DFT results

Formula	Space group	Case	lab value	Method	Remark	Result
BaCdCu	P-6m2	-	-	HSE06	-	Debye temperature from elastic wave velocities 109.5 K
Mg2In2Se3Te2	P-3m1	-	-	rev-vdW-DF2	-	calculated minimum direct energy gap 1.128 eV
LaZn4In	Cmmm	-	-	PBEsol	without LO-TO splitting	highest-frequency Γ mode without LO–TO splitting 224 cm⁻¹
Sr2Mg2Au2SiGe3	C2	-	-	PBEsol	-	E_form -0.56 eV per atom
pyrite-type PbO2	-	-	PbO2 (P42/mnm): highest zone-centre phonon 653 cm⁻¹ (Raman)	r2SCAN	without LO-TO splitting	highest-frequency Γ mode without LO–TO splitting 555 cm⁻¹
HgP2	Pna21	-	-	r2SCAN	-	bulk modulus B0 63 GPa
SnGe2C	R3m	-1% biaxial strain in the (0001) plane	-	PBEsol	-	average volume per atom 18.9 Å^3/atom
BeZn2CdSe4	P-42m	-	-	PBEsol	-	harmonic mean of the directional hole effective masses 0.262 m0; VRH shear modulus G 27.55 GPa; E_VRH 72.33 GPa; c11 89.67 GPa; c12 53.10 GPa
Ta2Si	I4/mcm	+2.4% uniaxial strain along [100]	-	r2SCAN	-	minimum optical phonon frequency ω_min at the Γ point (imaginary modes negative) 114.0 cm⁻¹
ScRhGa5	P4/mmm	-	-	HSE06	-	N(E) within ~0.2 eV of EF 0.235 states/eV per atom; VRH shear modulus G 51.65 GPa; E_VRH 132.9 GPa; c11 195.8 GPa; c12 33.07 GPa; c13 73.61 GPa
IrCoNi2Si2	P4mm	-	-	HSE06	doubtful: the run may have ended in a false, metastable or unconverged electronic or spin state	minimum optical phonon frequency ω_min at the Γ point (imaginary modes negative) -491.7 cm⁻¹
VMo2S3Se3	P3m1	-	-	HISS	doubtful	magnetic moment per atom 0.11 μ_B/atom